DFT results

1. MgCrO2 (P4/mmm, No. 123): HSE06 hybrid DFT (remark: not the ground state; doubtful: it relaxed to a cell whose proportions differ from the given one's by over 8%) mean atomic volume 10.1 Å³/atom
2. ScAuAg (I4mm), -1% uniaxial strain along [110]: OFR2 mean atomic volume 17.9 Å³/atom
3. AuAlTe2 (I-42d): HSE06 hybrid DFT mean atomic volume 30.0 Å³/atom
4. Ta6BSi2 (P-62m, No. 189): OFR2 mean atomic volume 15.2 Å³/atom
5. LuPt2Al3 (P6/mmm, No. 191): r2SCAN+SOC mean atomic volume 17.0 Å³/atom
6. VZr3Ti2N6 (P-3m1, No. 164): N12 mean atomic volume 10.3 Å³/atom
7. BaAgZn2Ga (Imm2, No. 44), at 4 GPa: HSEsol+SOC mean atomic volume 20.8 Å³/atom
8. ε-InSe (P-6m2, No. 187), +1.5% uniaxial strain along [11-20]: rVV10 mean atomic volume 30.8 Å³/atom
9. TaNi2 (P6/mmm, No. 191): BEEF-vdW mean atomic volume 13.3 Å³/atom; vs expt.: TaNi2 (I4/mmm): volume = 13.23 Å³/atom (diffraction)
10. ZrF2 (R3m, No. 160): r2SCAN+D3(BJ) mean atomic volume 13.7 Å³/atom
11. Zr2CoNi (P21/m, No. 11), at 8 GPa: EAM (force field) (remark: doubtful: it relaxed to a cell whose proportions differ from the given one's by over 8%) mean atomic volume 15.1 Å³/atom
12. HfSn2C3 (P3m1, No. 156): DFT (PBEsol) mean atomic volume 15.8 Å³/atom
13. Ti3Mn2Fe (P4/mmm): PET-OMat-S (machine-learned potential) mean atomic volume 13.2 Å³/atom
14. Ta4CoSi (I422): HSE03+SOC mean atomic volume 15.7 Å³/atom
15. SbSO (I4/mmm), -1% uniaxial strain along [110]: PET-MAD-S 1.6 (machine-learned potential) mean atomic volume 17.4 Å³/atom
16. InAl2N3 (P3m1), +2% uniaxial strain along [0001]: DFT (PBEsol) mean atomic volume 12.2 Å³/atom
17. MnOsAl (P4/nmm, No. 129): MACE-MPA-0 (machine-learned potential) mean atomic volume 12.9 Å³/atom
18. NbPt3 (P4/mmm, No. 123): r2SCAN meta-GGA mean atomic volume 15.8 Å³/atom; vs expt.: NbPt3 (P21/m): volume = 15.35 Å³/atom (diffraction)
19. BaBi2O4 (R-3m): rVV10 mean atomic volume 20.9 Å³/atom
20. 15R-SiC (R3m, No. 160): MACE-MPA-0 (machine-learned potential) mean atomic volume 10.6 Å³/atom; vs expt.: SiC (P3m1): volume = 10.34 Å³/atom (diffraction)
21. Cu2O (Pn-3m, No. 224): DFT (PBEsol) mean atomic volume 12.5 Å³/atom; vs expt.: volume = 12.96 Å³/atom (diffraction)
22. ZrTi2NbN4 (R3m, No. 160): DFT (PBEsol) mean atomic volume 10.2 Å³/atom
23. B2 W0.5Mo0.5 (Pm-3m, No. 221): DFT (PBEsol) mean atomic volume 15.5 Å³/atom
24. ReGaSi (P4/nmm, No. 129): HISS mean atomic volume 13.4 Å³/atom